Calculations on B2 NiAl in Pm-3m, no. 221 with MEAM (force field) yield an incompressibility of 159 GPa. In the lab, it shows a bulk modulus of 158 GPa.

Calculations on BN in P-6m2, no. 187 (biaxially strained by +1% in the (0001) plane) with LDA (remark: doubtful: the k-points may have missed a band edge, or a crossing of bands) yield an effective mass of electrons of 0.84 m_e.

Calculations on TiNiTe<sub>4</sub> in P2/m, no. 10 with MACE-MPA-0 (machine-learned potential) (remark: without LO-TO splitting) yield a highest-frequency Γ mode without LO–TO splitting of 216 1/cm.

Calculations on MnHgSSe in R3m, no. 160 with LDA (remark: not the ground state) yield a Fermi-surface average of v<sub>F</sub> of 2.475 10⁵ m/s, a spin polarization around the Fermi energy of -33.04 % and a maximum atom-resolved spin moment of 4.036 Bohr magnetons.

With PBE+U, we obtain for Cs<sub>2</sub>AgNiF<sub>6</sub> in R-3m, no. 166 an atomic volume of 17.9 Å3/atom.

With PBE, we obtain for VFeSi in Pnma, no. 62 an atomic volume of 12.2 Å3/atom.

Calculations on Na<sub>2</sub>TaNbO<sub>6</sub> in Fm-3m, no. 225 (P = 12 GPa) with PBEsol yield an atomic volume of 11.6 Å3/atom.

Calculations on GaAl<sub>3</sub>As<sub>3</sub>Sb in Ima2, no. 46 with PBEsol yield a heat of formation of -0.30 eV atom⁻¹.